formula, space group, system, method, remark, result, measured
paraelectric LiNbO3, -, -, PBEsol, -, ΔE_f -2.65 eV per atom, "LiNbO3 (hexagonal, R3c): formation enthalpy = -1365.2 kJ/mol, or -2.8299 eV/atom (298 K)"
WC-type TaN, -, -, PW91, -, "near-Fermi-level density of states (DOS, window half-width ≈ 0.2 eV) 0.034 states/eV per atom", -
nitratine (NaNO3), No. 167, -, PBE+D3(BJ), -, computed band gap 2.82 eV, -
RbGaSiO4, P63, -, LDA, doubtful, m_h* (harmonic average over directions) 2.545 m_e, -
hexagonal B1 N1, No. 194, "biaxial ε_∥ = +2.4%, (0001) plane", optB88-vdW, -, strain energy E_s 32.40 meV per atom; avg. in-plane stress (+ = tension) 22.93 GPa, -
hexagonal Na1 Nb1 S2, No. 194, "biaxial ε_∥ = +3%, (10-10) plane", PBE, -, m_h* (harmonic average over directions) 0.669 m_e; strain energy E_s 14.55 meV per atom; avg. in-plane stress (+ = tension) 4.316 GPa, -
InGaAsSb, R3m, "+2% biaxial strain in the (0001) plane, other dimensions held", PET-OMat-S (machine-learned potential), -, strain energy E_s 7.257 meV per atom; avg. in-plane stress (+ = tension) 1.842 GPa, -
tetragonal Ba2 Ce1 O6 Zr1, No. 123, uniaxially strained by -1.2% along [110], PBEsol, -, computed band gap 2.34 eV, -
half-Heusler LiMgP, -, -, PBE+D3, -, m_h* (harmonic average over directions) 0.382 m_e, -
V2SeS, C2/m, -, PBEsol, -, computed band gap 0.00 eV, -
211 MAX phase Zr2AlC, -, -, LAK, -, "near-Fermi-level density of states (DOS, window half-width ≈ 0.2 eV) 0.286 states/eV per atom", -
orthorhombic Co2 Pd1, No. 71, "biaxial ε_∥ = +1.5%, (001) plane", PBEsol, -, V/N 12.1 Å3/atom, -
defect chalcopyrite HgGa2S4, -, uniaxially strained by -1% along [001], HSE06@PBE, -, computed smallest valence-to-conduction band gap at the same k-point 2.680 eV, "unstrained HgGa2S4 (thiogallate, I-4): smallest direct gap = 2.84 eV (300 K, optical)"
orthorhombic Se3 W1, No. 63, -, LDA, -, "near-Fermi-level density of states (DOS, window half-width ≈ 0.2 eV) 0.439 states/eV per atom", -
moissanite-6H (SiC), -, -, LAK, -, V/N 10.4 Å3/atom, "volume = 10.36 Å³/atom (6-layer polytype, diffraction)"
cubic Ag1 Ti1, No. 221, constrained to the MgAg lattice, PBEsol, -, incompressibility 100 GPa, -
Li2TaNbO6, C2, -, PBE0, doubtful: it includes the strain energy of another functional's geometry, energy difference ΔE with respect to the C2/m ordered configuration 0.713 meV per atom, -
monoclinic Au7 In1 O4, No. 12, -, PBE, -, CBM effective mass 0.73 m_e, -
monoclinic As2 O7 W1, No. 14, "biaxial ε_∥ = +0.8%, (010) plane", LDA, -, CBM effective mass 1.09 m_e, -
cubic ordered Cd2Sn0.5Si0.5O4, No. 216, -, SevenNet-0+D3(BJ) (machine-learned potential), -, incompressibility 136 GPa, -
orthorhombic Mo3 S8 Zr1, No. 25, "biaxial ε_∥ = -2.4%, (010) plane", PBE+D3(BJ), -, V/N 17.4 Å3/atom, -
Bi1 Sb1 Se1 Te2, -, "freestanding sheet, ε_biax = -1.5% in plane", PBE, doubtful, conduction band minimum below the vacuum level 4.33 eV, -
trigonal Te, No. 152, uniaxially strained by +2.4% along [1-100], MACE-MPA-0+D3(BJ) (machine-learned potential), doubtful: it relaxed to a cell whose proportions differ from the given one's by over 8%, strain energy E_s 1.079 meV per atom; uniaxial stress (tension positive) 0.462 GPa, -
S3 Sb2, -, "freestanding sheet, uniaxially strained in-plane by +2%, normal to a shortest lattice vector", MACE-MPA-0 (machine-learned potential), -, strain energy E_s 0.599 meV per atom; uniaxial stress (tension positive) 0.224 N/m, -
rhombohedral Cr1 F6 Sn1, No. 148, -, PBE, -, "density ρ 3.711 g/cm³; average nearest-neighbor distance ⟨d_NN⟩ 1.980 angstrom; lattice parameter a 5.587 angstrom; c 14.14 angstrom; ⟨d_NN⟩ (Cr site, 6-fold coordination) 1.959 angstrom", -
In2Ga2Bi3F3, R3, -, LDA, -, V/N 22.5 Å3/atom, -
cubic Mg1 Mn1, No. 221, -, PBEsol, not the ground state, "near-Fermi-level density of states (DOS, window half-width ≈ 0.2 eV) 0.809 states/eV per atom; mean Fermi speed 3.777 10⁵ m/s; spin polarisation near the Fermi level -43.67 %; maximum atom-resolved spin moment 3.436 μB", -
In7NP3As3, Imm2, -, SevenNet-l3i5+D3(BJ) (machine-learned potential), -, G_VRH 27.74 GPa; Young's modulus (Voigt–Reuss–Hill average) 72.97 GPa, -
trigonal ordered InP0.5Sb0.5, No. 156, "biaxial ε_∥ = -0.5%, (0001) plane", SCAN, -, "near-Fermi-level density of states (DOS, window half-width ≈ 0.2 eV) 0.031 states/eV per atom", -
Cu3Au-type PdCu3, -, "biaxial ε_∥ = +1%, (111) plane", r²SCAN, without LO-TO splitting, maximum zone-center phonon frequency (no LO-TO splitting) 241 1/cm, -
hexagonal Al1 Hf4 N3, No. 194, -, PET-MAD-S 1.6 (machine-learned potential), -, c44 150.9 GPa, -
In1 Se1, -, freestanding sheet, LDA, -, computed smallest valence-to-conduction band gap at the same k-point 1.784 eV, -